DFT (LDA) run on InBAs2 [P-4m2], +1.5% biaxial strain in the (001) plane finished: lowest ω_opt(Γ) (< 0 if imaginary) = 77.38 1/cm
DFT (PBEsol) run on monoclinic InAlPAs [Pm, no. 6], +1.5% strain applied along the [010] axis finished: hole effective mass (harmonic mean over directions) = 0.231 m₀, strain energy per atom = 1.472 meV atom⁻¹, σ_uniaxial (tensile > 0) = 1.378 GPa
DFT (PBEsol) run on tetragonal V2HfCN2 [I4/mmm, no. 139], using the Zr2HfCN2 cell parameters finished: mean density of states in a window of roughly ±0.2 eV centred on E_F = 0.892 states/eV per atom, spin polarisation in the vicinity of the Fermi level = 50.93 %, maximum atom-resolved spin moment = 1.208 Bohr magnetons
DFT (PBE) run on InAl4BN6 [P3m1] finished: density ρ = 4.094 g/cc, average nearest-neighbor distance ⟨d_NN⟩ = 1.839 angstrom, length of lattice vector a = 3.124 angstrom, cell length c = 15.24 angstrom, average In-site bond length (4 nearest neighbors) = 2.100 angstrom
MACE-MPA-0 (machine-learned potential) run on trigonal Hg2AsBr [P3m1, no. 156] finished: lowest ω_opt(Γ) (< 0 if imaginary) = 19.80 1/cm
EAM (force field) run on rhombohedral CoAl5 [R-3c, no. 167] finished: atomic volume = 16 Å^3/atom
DFT (PBEsol) run on monoclinic InGaAlSb3 [Cm, no. 8] finished: polycrystalline shear modulus in the Voigt-Reuss-Hill approximation = 26.47 GPa, VRH Young's modulus = 67.34 GPa, Poisson's ratio (Voigt–Reuss–Hill average) = 0.272, Vickers hardness predicted by an empirical model = 3.997 GPa, v_L (polycrystal) = 4.033 km/s
HSE06+D3(BJ) run on cubic barium monoselenide [Fm-3m, no. 225], using the SrSe cell parameters finished: computed bandgap energy = 2.5 eV; vs lab value: unstrained BaSe (NaCl type, Fm-3m): band gap 3.42 eV (single crystal, 2 K, indirect, X conduction band to Γ valence band)
DFT (PBE) run on orthorhombic NaLiTa2O6 [Pmm2, no. 25] finished: atomic volume = 13 Å^3/atom
DFT (PBE) run on monoclinic Ge2Bi2Te5 [Cm, no. 8], under biaxial strain of +3% in the (010) plane finished: strain energy per atom = 8.141 meV atom⁻¹, mean in-plane stress σ_∥ (positive = tensile) = 1.246 GPa
hybrid DFT (HSE06) run on trigonal yttrium orthoscandate [P3m1, no. 156] finished: computed bandgap energy = 5.2 eV; vs lab value: YScO3 (amorphous): band gap 6.0 eV (film)
PBEsol+D3(BJ) run on trigonal In2Ga2SSe3 [P3m1, no. 156], under biaxial strain of +1% in the (0001) plane finished: computed direct band gap = 0.231 eV
MACE-MPA-0 (machine-learned potential) run on tetragonal ordered Ga0.5Al0.5P [P-4m2, no. 115] (remark: without LO-TO splitting) finished: highest-frequency Γ mode without LO–TO splitting = 416 1/cm
PBE+rVV10L run on TiS2, sheet finished: valence band maximum below the vacuum level = 6.8 eV
DFT (LDA) run on monoclinic GaAlBN3 [Cm, no. 8] finished: CBM effective mass = 0.37 m₀
PET-OMat-S (machine-learned potential) run on orthorhombic CuAuGe2 [Pmn21, no. 31] (remark: without LO-TO splitting) finished: highest-frequency Γ mode without LO–TO splitting = 208 1/cm
r2SCAN+rVV10 run on CdI2-type iron dichloride finished: atomic volume = 20 Å^3/atom; vs lab value: FeCl2 (R-3m): volume 21.91 Å³/atom (diffraction)
DFT (PBE) run on tetragonal Sr2ZrNbO6 [I4/m, no. 87], under biaxial strain of -2.4% in the (100) plane finished: mean density of states in a window of roughly ±0.2 eV centred on E_F = 0.237 states/eV per atom, strain energy per atom = 15.88 meV atom⁻¹, mean in-plane stress σ_∥ (positive = tensile) = -7.902 GPa
PET-OMAD-S (machine-learned potential) run on InGaSb2 [P3m1] finished: formation enthalpy = -0.1 eV/atom
MACE-MPA-0 (machine-learned potential) run on orthorhombic SnGeSi2O8 [Cmmm, no. 65] finished: polycrystalline shear modulus in the Voigt-Reuss-Hill approximation = 142.4 GPa, VRH Young's modulus = 354.5 GPa, Poisson's ratio (Voigt–Reuss–Hill average) = 0.245, v_L (polycrystal) = 8.794 km/s, transverse wave speed c_T in a polycrystalline solid = 5.113 km/s, Debye temperature from elastic constants = 796.3 K
DFT (LDA) run on cubic Ba2CoMoO6 [Fm-3m, no. 225], under biaxial strain of +2% in the (001) plane finished: total magnetic moment per atom = 0.3 μB per atom
DFT (r2SCAN) run on tetragonal Co3Ru2Si10 [I4/mmm, no. 139] finished: density ρ = 5.454 g/cc, average nearest-neighbor distance ⟨d_NN⟩ = 2.313 angstrom, length of lattice vector a = 3.748 angstrom, cell length c = 28.60 angstrom, average Ru-site bond length (8 nearest neighbors) = 2.458 angstrom
hybrid DFT (HSE06) run on ordered Cd0.5Mg0.5Cl2, two-dimensional (2D) nanosheet finished: computed direct band gap = 5.657 eV
DFT (r2SCAN) run on rhombohedral ordered Hf0.5Zr0.5O2 [R-3m, no. 166], at 4.5 gigapascals finished: dilatation ΔV/V = -1.613 %
DFT (PBEsol) run on tetragonal BaZrPb6 [P4/mmm, no. 123], using the BaZrIn6 cell parameters finished: average nearest-neighbor distance ⟨d_NN⟩ = 3.219 angstrom, average Pb-site bond length (12 nearest neighbors) = 3.296 angstrom
hybrid DFT (HSE06) run on Sc2SeTe2, two-dimensional (2D) nanosheet, +1.2% in-plane uniaxial strain perpendicular to the shortest lattice vector (remark: doubtful) finished: valence band maximum below the vacuum level = 5.7 eV
DFT (PBE) run on trigonal Y3GaP4 [P3m1, no. 156], at 8 gigapascals finished: length of lattice vector a = 4.528 angstrom, cell length c = 10.83 angstrom, density ρ = 3.977 g/cc, average nearest-neighbor distance ⟨d_NN⟩ = 2.614 angstrom, average distance from the P site to its first coordination shell = 2.633 angstrom
revPBE run on tetragonal strontium titanium trioxide [P4mm, no. 99], under biaxial strain of +1.6% in the (001) plane (remark: without LO-TO splitting) finished: highest-frequency Γ mode without LO–TO splitting = 539 1/cm; vs lab value: unstrained SrTiO3 (cubic perovskite, Pm-3m): highest zone-centre phonon 546 cm⁻¹ (earlier experimental reports)
rev-vdW-DF2 run on orthorhombic CuSn2ZnO4 [Imm2, no. 44], at 3 gigapascals finished: atomic volume = 16 Å^3/atom
PBE+D3(BJ) run on orthorhombic indium oxide bromide [Pmmn, no. 59], +1.5% strain applied along the [010] axis (remark: without LO-TO splitting) finished: highest-frequency Γ mode without LO–TO splitting = 576 1/cm
DFT (PBEsol) run on TiPtSi2 [Pmn21] finished: atomic volume = 15 Å^3/atom
PET-OMat-S (machine-learned potential) run on orthorhombic Ag5AuIn2 [C222, no. 21], +0.8% strain applied along the [010] axis finished: atomic volume = 19 Å^3/atom